DFT results

Li2Au3Cl6 (space group C2/m), at 3 GPa / PBE / mean atomic volume 21.0 Å³ per atom
tetragonal lithium cobalt(II) phosphate (space group I$\bar{4}$) / revPBE / maximum local spin moment 2.417 μB [lab value: LiCoPO4 (olivine, Pnma): ordered moment 3.35 μB (for Co)]
trigonal Sn$_2$ReMoS$_8$ (space group P3m1), (0001) biaxial strain, ε = -3% / LDA / average DOS within approximately ±0.4 eV of the Fermi level 0.314 states/eV per atom
monoclinic ZnCd$_6$SeTe$_6$ (space group Cm) / r²SCAN / effective mass of electrons 0.09 m_e
Ga6InAlN8 (space group P-42m), +1% biaxial strain in the (001) plane / HSE06@PBE / calculated energy gap 2.73 eV
trigonal AlRhCo (space group P3m1) / WC / average DOS within approximately ±0.2 eV of the Fermi level 0.874 states/eV per atom / mean Fermi velocity ⟨v$_F$⟩ 2.956 10⁵ m/s / spin polarization near the Fermi level -35.60 % / maximum local spin moment 0.973 μB
orthorhombic HfWSi$_2$ (space group Pmc2$_1$) / SevenNet-0 (machine-learned potential) (remark: without LO-TO splitting) / top zone-centre optical mode 405 cm^-1
orthorhombic Hf$_4$CN$_3$ (space group Cmmm), ε_[010] = +0.75%, uniaxial / PET-OMat-S (machine-learned potential) / mean atomic volume 11.9 Å³ per atom
rhombohedral IrRu (space group R$\bar{3}$m) / PBEsol / average DOS within approximately ±0.2 eV of the Fermi level 0.891 states/eV per atom / mean Fermi velocity ⟨v$_F$⟩ 7.040 10⁵ m/s
rhombohedral AlRuTi$_5$C$_3$ (space group R3m) / PBE / formation energy per atom -0.74 eV per atom
monoclinic InCdS$_2$Br (space group C2/m) / r2SCAN+D3(BJ) (remark: doubtful: it includes the strain energy of another functional's geometry) / formation energy per atom -0.92 eV per atom
tetragonal Ca$_4$P$_2$O (space group I4/mmm), (110) biaxial strain, ε = +0.75% / rev-vdW-DF2 / hole effective mass (harmonic mean over directions) 0.405 m_e / E$_{strain}$ 1.021 meV per atom / average in-plane stress (tensile positive) 0.995 GPa
orthorhombic aluminum orthoniobate (space group Imm2), (001) biaxial strain, ε = +3% / HSE06@PBE / calculated lowest direct bandgap 5.728 eV
rhombohedral ordered Mg$_{0.5}$Zn$_{0.5}$O (space group R3m), ε_[11$\bar{2}$0] = +2.4%, uniaxial / PET-OMat-S (machine-learned potential) / E$_{strain}$ 2.762 meV per atom / tension-positive uniaxial stress 3.019 GPa
tetragonal CrZrHfN$_3$ (space group I4mm), at the lattice parameters of HfZrTiN$_3$ / PBEsol / mean nearest-neighbour (NN) spacing 2.131 Å / mean bond length between the Cr site and its 6 nearest neighbours 2.208 Å
NbW3Mo2 (space group Amm2), +1.5% uniaxial strain along [010] / rSCAN / average DOS within approximately ±0.2 eV of the Fermi level 0.418 states/eV per atom